Calculations on K3BiO4 (I-42m) with DFT (PBE) yield a cell volume per atom of 23.9 Å³ per atom. When K3BiO4 (P-1) is measured, the volume is 18.71 Å³/atom (diffraction).
With r2SCAN meta-GGA, we obtain for the neodymium manganese nickel germanide NdMnNiGe$_{2}$ (P4/nmm) a cell volume per atom of 17.8 Å³ per atom.
With r2SCAN meta-GGA, we obtain for lutetium oxide bromide (R-3m) a net spin moment of 0.00 μB per atom.
With r2SCAN meta-GGA, we obtain for Mg$_{3}$Ag$_{2}$ intermetallic (P4$_{1}$32) a D$_{calc}$ of 4.95 g/cm^3, an energy relative to competing phases of 50 meV/atom, a crystal binding energy relative to isolated atoms of 2.30 eV per atom and an electronic density of states at the Fermi level N(E$_{F}$) of 0.27 per eV per atom.
Calculations on the lithium gallium iodide LiGaI$_{3}$ (P2$_{1}$/m) with r2SCAN meta-GGA yield a net spin moment of 0.00 μB per atom.
With r2SCAN+rVV10, we obtain for the rubidium aluminum tantalum telluride RbAl$_{2}$TaTe$_{6}$ (P1) a formation energy of -0.54 eV per atom.
Calculations on Mg$_{3}$Ag$_{8}$Ga$_{5}$ intermetallic (Cmmm) with r2SCAN meta-GGA yield a cell volume per atom of 17.1 Å³ per atom.
Calculations on the calcium lanthanum vanadium oxide CaLaV$_{2}$O$_{6}$ (Imm2) (double counting: following, kelvin: 600) with PBEsol+DMFT at 600 K yield a percentage of magnetic-ion-derived states at the poorer edge of the DMFT gap E$_{g}$, reported as 0 if E$_{g}$ is zero or set by a wide band of 0.0 %.